DFT results

Compound; Space group; Case; Theory; Mean atomic volume [Å³/atom]; experiment
LaGaSe₂; Pmc2₁; -; DFT-PBEsol; 23.9; -
BaSeSO₆; R3; -; rVV10; 22.0; -
Sc₂AlN; P6₃/mmc; -; HSE12s; 16.0; -
RbPCl₆; C2/m; -; DFT-PBEsol; 28.3; -
Si₃C; P3m1; -; PET-MAD-S 1.6 (machine-learned potential); 14.6; -
Nb₃SeTe₈; C2/m; -; r²SCAN+D3(BJ); 27.8; -
calcium peroxide (CaO₂); C2/c; -3% biaxial strain in the (001) plane; DFT-r2SCAN; 11.9; -
BaScPd₂Ga₂; P3̄m1; -; DFT-PBEsol; 21.4; -
Zn₃Se₂Te; Imm2; -1.5% biaxial strain in the (001) plane; Stillinger-Weber (force field); 24.4; -
L12 MnNi₃; Pm3̄m; -2% uniaxial strain along [001]; TM; 10.9; unstrained MnNi3 (Pm-3m): volume = 11.60 Å³/atom (diffraction)
Zr2CSi; Pmn21; -; MS1; 16.4; -
germanium-IV; -; -; DFT (LDA); 20.9; Ge (Fd-3m): volume = 22.63 Å³/atom (298 K, diffraction)
TiPtSi; F4̄3m; +2% biaxial strain in the (110) plane; DFT-PBEsol; 16.9; -
Ti3HfZn4; P4/mmm; -; r²SCAN+SOC; 15.8; -
Y₆Hg₂AlIn₃; I4mm; -; DFT-PBEsol; 24.8; -
Mg₂SnGeN₄; Pc; -; DFT-r2SCAN; 12.8; -
MgCdInBi; Pmmm; -1.6% uniaxial strain along [001]; vdW-DF-C09; 25.0; -
ordered CuGa₀.₅Al₁.₅; P4̄m2; -; DFT-HSE06; 15.9; -
Y₆C₂NO₃; C2/m; at 4 GPa; DFT-HSE06; 14.4; -
In₃GaP₃As; Pm; at 2 GPa; DFT (LDA); 23.5; -
CaAgInSe₃; Cm; -; DFT-PBEsol; 29.6; -
Ga₃AlB₃N₇; R3m; -; PET-OMAD-S (machine-learned potential); 8.9; -
ordered Mg₀.₅Zn₀.₅S; P3m1; at 2 GPa; PBEsol+D3(BJ); 19.8; -
NiZnGa; Imma; -; DFT-r2SCAN; 14.8; -